DFT results

1. VPdS2 (P-6m2): DFT (PBEsol) N(E) within ~0.2 eV of EF 0.539 states/eV per atom, average Fermi velocity 3.184 10⁵ m/s, arithmetic mean of the Voigt and Reuss shear moduli 60.88 GPa, VRH Young's modulus 158.1 GPa, stiffness matrix element C11 185.9 GPa, stiffness matrix element C12 59.06 GPa
2. LaIn2BiSe4 (P2/m), +2.4% biaxial strain in the (010) plane, other dimensions held: PBE0 strong-absorption onset (α = 10 μm⁻¹) 2.360 eV, R at 589 nm 35.01 %, index of refraction at 589 nm 3.895, optical extinction coefficient at a wavelength of 589 nm 0.117, index of refraction at 193 nm 1.104, optical extinction coefficient at a wavelength of 193 nm 2.272
3. PbGe8C7 (P3m1): r2SCAN+rVV10 (remark: doubtful: the cells may differ in a second way, such as a distortion that only some of them made, so their differences needn't come from the stated change) D_calc 6.272 g/cc, lattice parameter c 27.21 angstrom
4. Ga2TeSe, isolated sheet: HLE17 (remark: doubtful) conduction band minimum below the vacuum level 5.30 eV
5. LuWN3 (R3c): DFT (r2SCAN) cell volume per atom 12.1 Å3/atom
6. Al4AsSb3 (R3m): DFT (r2SCAN) cell volume per atom 27.8 Å3/atom
7. Cd3HgS4 (R-3m): DFT-LDA N(E) within ~0.2 eV of EF 0.323 states/eV per atom
8. TaAg8 (I4/mmm), at 4 GPa: DFT (PBEsol) calculated energy gap 0.00 eV
9. Mg2PbZnTe4 (Pm): DFT (r2SCAN) cell volume per atom 34.1 Å3/atom
10. chalcopyrite zinc silicon phosphide (I-42d), -1.6% biaxial strain in the (110) plane: evGW0@r2SCAN calculated energy gap 1.86 eV [measured: unstrained ZnSiP2 (chalcopyrite, I-42d): band gap 2.1 eV]
11. NdVO3 (Pm-3m): PBEsol+U+SOC (remark: doubtful) largest on-site spin moment 3.067 μB
12. Zr3Te (I-4): hybrid DFT (HSE06) N(E) within ~0.4 eV of EF 0.564 states/eV per atom
13. Ti3Cu4SiGe (P-6): OFR2 N(E) within ~0.4 eV of EF 0.523 states/eV per atom
14. VNbO5 (P4/nmm), +1.5% uniaxial strain along [100]: MN12-SX calculated Eg (direct) 3.046 eV
15. CrRh4 (I4/m): PBEsol+DMFT maximum dynamically screened moment of a d shell in the paramagnetic state 1.911 μB, max. instantaneous d moment 2.796 μB, quasiparticle mass enhancement 2.178
16. Sn2AsTeSe3 (C2): DFT (PBEsol) N(E) within ~0.4 eV of EF 0.320 states/eV per atom
17. Tl2MnAlF7 (Imma): DFT (r2SCAN) magnetic moment 0.00 μ_B/atom
18. BaCaTi2O6 (Pmm2): hybrid DFT (HSE06) cell volume per atom 12.2 Å3/atom
19. zinc(II) oxide (P3m1): DFT (r2SCAN) strong-absorption onset (α = 10 μm⁻¹) 3.049 eV, R at 589 nm 12.51 %, index of refraction at 589 nm 2.038, optical extinction coefficient at a wavelength of 589 nm 0.297, index of refraction at 193 nm 2.011, optical extinction coefficient at a wavelength of 193 nm 0.402 [measured: ZnO (P63mc): refractive index 2.008 (298 K)]
20. C4H5IN2O (P-1), -3% biaxial strain in the (010) plane: rVV10 orientationally averaged effective hole mass (harmonic average) 2.725 m_0, strain energy 2.258 meV per atom, average in-plane stress (tensile positive) -1.104 GPa
21. Fe5Si (P-3m1), +1% biaxial strain in the (0001) plane, other dimensions held: WC N(E) within ~0.2 eV of EF 0.747 states/eV per atom, spin polarisation near the Fermi level -23.05 %, largest on-site spin moment 2.388 μB, strain energy 3.445 meV per atom, average in-plane stress (tensile positive) 5.205 GPa
22. alpha-quartz GeO2 (P3121), +0.75% uniaxial strain along [1-100]: ωB97X calculated Eg (direct) 10.62 eV [measured: unstrained GeO2 (hexagonal, quartz type, P3121): band gap 6.6 eV]
23. silver copper sulfide (Cmcm), -3% biaxial strain in the (001) plane, other dimensions held: hybrid DFT (HSE06) calculated energy gap 0.53 eV [measured: unstrained AgCuS (room-temperature orthorhombic (beta), Cmc21): band gap 1.25 eV (powder, 300 K, diffuse reflectance)]
24. C6H10N22O4 (P-1): DFT-LDA cell volume per atom 9.4 Å3/atom [measured: volume 10.11 Å³/atom (173 K, diffraction)]